Simulation summary

HSE06 gives tetragonal NaCoH4 [#123] a calculated band gap of 0.49 eV.
r²SCAN+U gives orthorhombic SrNiO2 [#63] a calculated band gap of 1.07 eV.
HSE06 gives triclinic MoB2O6 [#1] a calculated band gap of 4.05 eV.
G0W0 with spin-orbit coupling gives triclinic Be2Al4GeSiN8 [#1] a calculated band gap of 6.53 eV.
r²SCAN predicts that monoclinic ZnInGeN3 [#4] has a calculated band gap of 1.23 eV.
r²SCAN+rVV10 predicts that trigonal PtGaTaTe5 [#147] has a calculated band gap of 0.00 eV.
HSE06 predicts that PrBi2O4Cl [P4/mmm] (remark: 4f levels left out) has a calculated band gap of 2.19 eV.
r²SCAN gives Rb2GeF6 [P42/mnm] a calculated band gap of 6.84 eV.
r²SCAN+U gives Mn3Fe3Sc4Ga2O18 [Cm] a calculated band gap of 1.42 eV.
HSE06+D3 gives orthorhombic CNCl [#59] a calculated band gap of 7.39 eV.
GW (G0W0 from r²SCAN) predicts that tetragonal K3MoO5 [#87] has a calculated band gap of 5.24 eV.
r²SCAN+rVV10 gives orthorhombic RuTeS [#29] a calculated band gap of 0.49 eV.
r²SCAN+rVV10 predicts that orthorhombic MgZr2SnO6 [#73] has a calculated band gap of 1.57 eV.
DD-r²SCANH with spin-orbit coupling gives scheelite-type YPO4 a calculated band gap of 8.96 eV. When YPO4 (I41/amd) is measured, the optical gap is 8.55 eV (powder, 7 K, exciton peak in VUV luminescence excitation spectrum).
HSE06 predicts that trigonal Sc2Zr4O8Se2S [#156] has a calculated band gap of 1.83 eV.
r²SCAN+rVV10 gives orthorhombic Bi2PtO6 [#29] a calculated band gap of 0.00 eV.
r²SCAN gives VNi2 [Cmcm] a calculated band gap of 0.00 eV.
HSE06 predicts that tetragonal Li2Ba4TiTcO6F6 [#139] has a calculated band gap of 2.62 eV.
r²SCAN predicts that MgGa2GeN4 [Pc] has a calculated band gap of 2.65 eV.
r²SCAN predicts that monoclinic FeGaB [#13] has a calculated band gap of 0.00 eV.
r²SCAN predicts that W3Ge2 [P21/m] has a calculated band gap of 0.00 eV.
r²SCAN+rVV10 gives orthorhombic GeTa2O7 [#62] a calculated band gap of 4.06 eV.
r²SCAN predicts that orthorhombic Zr2AuIn2 [#55] has a calculated band gap of 0.00 eV.
r²SCAN predicts that triclinic BaSc2Sn3 [#2] has a calculated band gap of 0.00 eV.